According to TASK, Al2SiTe (I-42d) has a calculated smallest direct gap of 1.775 eV.

At the HSE06 hybrid DFT level, In3AlP3As (R3m) (on the lattice of In3AlP3Sb) shows a calculated smallest direct gap of 1.298 eV.

At the HSE06 hybrid DFT level, α-quartz silica ((0001)-plane biaxial strain: -2%) shows a calculated smallest direct gap of 8.207 eV. When unstrained SiO2 (P42/mnm) is measured, the optical gap is 8.75 eV (single crystal, 290 K, optical absorption threshold).

According to r2SCAN meta-GGA, Sc2PbSnO6 (R3) ((0001)-plane biaxial strain: +3%) has a calculated smallest direct gap of 2.593 eV.

At the HSE06 hybrid DFT level, Ca2HgZnSe4 (R3m) (in the unit cell of Ca2HgZnS4) shows a calculated smallest direct gap of 1.736 eV.

At the GW (G0W0@r2SCAN) level, CaTi2O4-type magnesium aluminate (uniaxial strain ε = +0.5% along [001]) shows a calculated smallest direct gap of 8.256 eV.

At the optB86b-vdW level, Cd4SnGeO8 (C2/m) ((010)-plane biaxial strain: +1%) shows a calculated smallest direct gap of 0.366 eV.

At the HSE06 hybrid DFT level, LuC3O6H3 (R3m) shows a calculated smallest direct gap of 5.809 eV.

At the evGW0@r2SCAN level, zinc oxide (P63mc) ((11-20)-plane biaxial strain: +1%) shows a calculated smallest direct gap of 2.544 eV. In experiments on unstrained ZnO (wurtzite, P63mc), the band gap is 3.4 eV (300 K).

According to r2SCAN+D4, H3BOF4 (P-1) has a calculated smallest direct gap of 8.855 eV.

According to r2SCAN+D4, Si2CN4 (Aea2) (-1% biaxial strain in the (001) plane) has a calculated smallest direct gap of 5.010 eV.

At the GGA-PBEsol level, FrScTe2 (P63/mmc) shows a calculated smallest direct gap of 1.069 eV.

According to LDA (VWN), wurtzite magnesium telluride (ε = -3% along [11-20], all other strain components zero) has a calculated smallest direct gap of 2.244 eV. In experiments on unstrained MgTe (β, wurtzite, P63mc), the band gap is 3.49 eV (direct).

According to N12-SX, Cu2GaAlS4 (I-42m) has a calculated smallest direct gap of 2.271 eV.

According to DFT-LDA, ordered MgSe0.25Te0.75 (I-42m) has a calculated smallest direct gap of 2.197 eV.

At the r2SCAN meta-GGA level, Cd4Zn4S5Se3 (P3m1) shows a calculated smallest direct gap of 1.099 eV.

According to r2SCAN meta-GGA, lanthanum yttrium oxide (Imma) has a calculated smallest direct gap of 4.336 eV.

According to DD-RSH-CAM, YGaCO (R-3m) (on the lattice of ScGaCO) has a calculated smallest direct gap of 2.560 eV.

According to r2SCAN+D3(BJ), Cs2Na2HgP2 (R-3m) has a calculated smallest direct gap of 1.330 eV.

At the B1WC level, InGeI2Br (Cm) shows a calculated smallest direct gap of 2.227 eV.

At the MS0 level, BeAg2SnS4 (I-42m) shows a calculated smallest direct gap of 0.739 eV.

At the DFT-LDA level, rock-salt magnesium oxide (sheared by +1.5% between the [001] and [110] axes) shows a calculated smallest direct gap of 4.975 eV. In experiments on unstrained MgO (magnesia, Fm-3m), the band gap is 7.8 eV.

According to GGA-PBEsol, InAl2P2Sb (Cm) has a calculated smallest direct gap of 0.999 eV.

At the GLLB-SC level, Be3ZnSeTe3 (Pm) ((100)-plane biaxial strain: -2%) shows a calculated smallest direct gap of 2.293 eV.